Computed values

| formula | space group | system | theory | result | measured |
|---|---|---|---|---|---|
| delta-WN | P-6m2, no. 187 | - | PET-OMat-S (machine-learned potential) | volume 10.4 Å³ per atom | volume 10.23 Å³/atom (diffraction) |
| α-Si3N4 | - | - | DFT (PBEsol) | density 3.159 g/cm³; mean distance to the nearest neighbour 1.732 Å; lattice constant a 7.774 Å; lattice constant c 5.635 Å; mean distance from the Si site to its 4 nearest neighbours 1.740 Å | density 3.18 g/cm³ (α, x-ray diffraction), a = 7.74 Å (α) |
| ordered In0.5Ga0.25Al0.25N | P3m1, no. 156 | -1.6% (0001) biaxial strain | MACE-MPA-0 (machine-learned potential) | energy relative to the unstrained cell 5.869 meV/atom; mean in-plane stress, positive in tension -4.507 GPa | - |
| TiZr2Pb3O9 | Pm, no. 6 | under biaxial strain of +1.6% in the (010) plane, other dimensions fixed | r2SCAN meta-GGA | energy relative to the unstrained cell 5.211 meV/atom; mean in-plane stress, positive in tension 3.893 GPa | - |